Formula	Symmetry	System	lab value	Functional	Remark	Result
SSeZn2	P3m1, no. 156	ε = +1.5% along [11-20], all other strain components zero	-	HSE06@PBE	-	calculated minimum direct energy gap 2.310 eV
NbO6Sr2Ti	I4/m, no. 87	(001) biaxial strain, ε = +1.5%	-	AM05	doubtful	calculated VBM–CBM gap 0.00 eV
zinc-blende GaN	F-43m	-	band gap = 3.23 eV (β, 300 K, direct)	B3PW91	-	calculated minimum direct energy gap 2.988 eV
BiGa	Pm-3m, no. 221	-	-	PBE	-	heat of formation 0.10 eV atom⁻¹
Al11Mn4	P-1, no. 2	+3.6% equibiaxial strain in (100), other strain components zero	-	PBE	doubtful	avg. NN distance rNN 2.514 Å; min. Al–1NN distance 2.406 Å; first-shell Al bond distance (max.) 3.069 Å
Sc2YN3	P-3m1	-	-	PET-OMAD-S (machine-learned potential)	-	c44 148.3 GPa
S3SeTi2	-	2D sheet	-	PBEsol	doubtful	work function 5.79 eV
CdSSeZn	P3m1, no. 156	+3.38% [0001]/[11-20] shear strain	Cd0.5Zn0.5S0.5Se0.5 (wurtzite, P63mc): band gap = 2.43 eV (film, 300 K, optical transmission)	GLLB-SC	-	calculated minimum direct energy gap 1.413 eV
Ba2NbO6Zr	P4/mmm, no. 123	-	-	MACE-MPA-0 (machine-learned potential)	-	V/N 14.9 Å³ per atom
GeSb2Te7Y2	P3m1, no. 156	(0001) biaxial strain, ε = +3%	-	HSE06@PBE	-	calculated VBM–CBM gap 0.64 eV
HfNb5	P2/m	-	-	PET-OMat-S (machine-learned potential)	-	bulk modulus B 149 GPa
cubic BaO3Zr	Pm-3m, no. 221	under an applied pressure of 12 GPa	BaO3Zr (cubic perovskite, Pm-3m) at ambient pressure: highest zone-centre phonon = 516 cm⁻¹ (single crystal, infrared reflectivity with Kramers-Kronig analysis)	rigid-ion Morse (force field)	without LO-TO splitting	highest-frequency Γ mode without LO–TO splitting 932 cm^-1
Ca4SbB3O10	Cm	-	-	MACE-MPA-0 (machine-learned potential)	without LO-TO splitting	highest-frequency Γ mode without LO–TO splitting 1307 cm^-1
ClH2Li2P	Pm, no. 6	-	-	MACE-MPA-0 (machine-learned potential)	doubtful: it includes the strain energy of another functional's geometry	heat of formation -0.65 eV atom⁻¹
Ga3InSe4	P3m1, no. 156	ε = +1.5% along [11-20], all other strain components zero	-	PBE+D3(BJ)	-	strain energy 1.344 meV per atom; σ (uniaxial, tension positive) 1.207 GPa
S4SnTi	P-3m1, no. 164	-	-	PET-MAD-S 1.6+D3(BJ) (machine-learned potential)	-	V/N 21.1 Å³ per atom